Crystal & Space group & System & Functional & Remark & Result & experiment \\
\hline
BaCaTi2O6 & Amm2 & under biaxial strain of -1% in the (001) plane & PET-MAD-S 1.6 (machine-learned potential) & - & cell volume per atom 12.1 Å^3/atom & - \\
Ti3Se4 & C2/m & - & PET-OMat-S (machine-learned potential) & - & cell volume per atom 19.8 Å^3/atom & - \\
wurtzite CuCl & - & - & LDA & doubtful: it includes the strain energy of another functional's geometry & ΔE (vs. I41/amd phase) -60.13 meV/atom & - \\
MoSSe & P-6m2 & -0.8% strain applied along the [1-100] axis & CHGNet 0.3.0+D3(BJ) (machine-learned potential) & - & cell volume per atom 18.5 Å^3/atom & - \\
ZrTiN2 & P4/mmm & - & GGA-PBEsol & - & density of states within about 0.2 eV of the Fermi energy 0.428 states/eV per atom; average Fermi velocity 7.103 10⁵ m/s & - \\
Ba2ZrTiO6 & Pmm2 & - & HSE06 & - & calculated smallest direct gap 4.270 eV & - \\
L12 LuPd3 & - & - & PET-MAD-S 1.6 (machine-learned potential) & - & GH 53.39 GPa; Hill Young's modulus EH 140.4 GPa; elastic stiffness constant C11 185.2 GPa; elastic stiffness constant C12 96.61 GPa; elastic stiffness constant C44 60.47 GPa; Poisson's ratio (Voigt–Reuss–Hill average) 0.315 & - \\
2H delafossite CuAlO2 & - & - & PBE0 & - & calculated energy band gap 4.09 eV & - \\
BaAlGe & P-6m2 & - & PBEsol+D3(BJ) & - & lowest optical-branch frequency at the BZ center (negative for an imaginary mode) 62.66 cm-1 & - \\
RuNiAl2 & Cmmm & +3% uniaxial strain along [100], other dimensions held & GGA-PBEsol & - & density of states within about 0.2 eV of the Fermi energy 0.253 states/eV per atom; E_strained − E_unstrained 10.41 meV/atom; uniaxial normal stress (compression negative) 8.764 GPa & - \\
L12 LaPd3 & Pm-3m & - & GGA-PBEsol & - & average Fermi velocity 7.403 10⁵ m/s & - \\
BaSnTi2O7 & Imma & - & rigid-ion Morse (force field) & - & cell volume per atom 12.5 Å^3/atom & - \\
VWSe2Te2 & P3m1 & - & SevenNet-0 (machine-learned potential) & doubtful: it includes the strain energy of another functional's geometry & formation enthalpy -0.43 eV per atom & - \\
Li2MgSn & Fm-3m & on the lattice of Li2MgPb & PET-MAD-S 1.6 (machine-learned potential) & - & lowest optical-branch frequency at the BZ center (negative for an imaginary mode) 120.1 cm-1 & - \\
Ga2TeSe & P-6m2 & -3% strain applied along the [1-100] axis & LDA & - & calculated energy band gap 0.16 eV & GaTe0.5Se0.5 (alloy, monoclinic, C2/m): band gap 1.8 eV (nanostructure, photoluminescence) \\
3C-SiC & - & under biaxial strain of +1.5% in the (001) plane & HSE06@PBE & - & calculated smallest direct gap 5.703 eV & unstrained SiC (3C, F-43m): smallest direct gap 6.0 eV (298 K) \\
YAl3B2N6 & P3m1 & - & GGA-PBEsol & - & electron band mass 1.48 m_0 & - \\
MoCrB4 & P6/mmm & +1.5% strain applied along the [1-100] axis & SevenNet-l3i5 (machine-learned potential) & - & cell volume per atom 8.2 Å^3/atom & - \\
Ni3B & R-3c & on the lattice of Ni3C & WC & doubtful & density of states within about 0.2 eV of the Fermi energy 0.469 states/eV per atom & - \\
Pb4SSe3 & P4/mmm & - & r²SCAN & - & formation enthalpy -0.67 eV per atom & - \\
MnP-type IrSi & Pnma & at 7.5 GPa & r²SCAN & - & maximum first-shell Si–neighbour separation r_max 2.666 Å; volumetric strain -3.105 % & - \\
Mg5ZnO6 & C2/m & under biaxial strain of -2.4% in the (001) plane & PET-OMAD-S (machine-learned potential) & - & cell volume per atom 9.2 Å^3/atom & - \\
K2WCl6 & Fm-3m & - & GGA-PBEsol & - & density of states within about 0.2 eV of the Fermi energy 1.107 states/eV per atom & - \\
NbO2 & I4_1/amd & under biaxial strain of +3% in the (001) plane & GGA-PBEsol & - & a 4.122 Å; c-axis length 8.627 Å; ρ_calc 5.660 g/cm³; mean nearest-neighbor separation 2.062 Å; min. Nb–1NN distance 2.062 Å; maximum first-shell Nb–neighbour separation r_max 2.110 Å & unstrained NbO2 (tetragonal, I41/a): density 5.9 g/cm³ (theoretical density) \\
Li2ZnSnSe4 & I-4 & +2% biaxial strain in the (001) plane & GGA-PBE & - & cell volume per atom 25.9 Å^3/atom & unstrained Li2ZnSnSe4 (Pc): volume 24.45 Å³/atom (296 K, diffraction) \\
chalcopyrite LiGaSe2 & - & - & r²SCAN & - & electron band mass 0.28 m_0 & - \\
GaSb & Pa-3 & pressure: 2 GPa & SCAN & - & density of states within about 0.4 eV of the Fermi energy 0.174 states/eV per atom & - \\
MgZnSiO4 & I2_12_12_1 & +1.5% strain applied along the [010] axis & HSE06@PBE & - & calculated smallest direct gap 5.377 eV & - \\
MnCdNF & P-6m2 & pressure: 5 GPa & LDA & - & maximum local spin moment 4.513 μ_B & - \\
HfGeSiN4 & Pm & - & MACE-MPA-0 (machine-learned potential) & - & lowest optical-branch frequency at the BZ center (negative for an imaginary mode) 56.58 cm-1 & - \\
AgAl & P-6m2 & under biaxial strain of +1.6% in the (0001) plane & r2SCAN+D3(BJ) & - & cell volume per atom 16.5 Å^3/atom & unstrained AgAl (R-3m): volume 17.18 Å³/atom (diffraction) \\
Ti4C3N & Pm-3m & - & GGA-PBEsol & - & formation enthalpy -1.21 eV per atom & - \\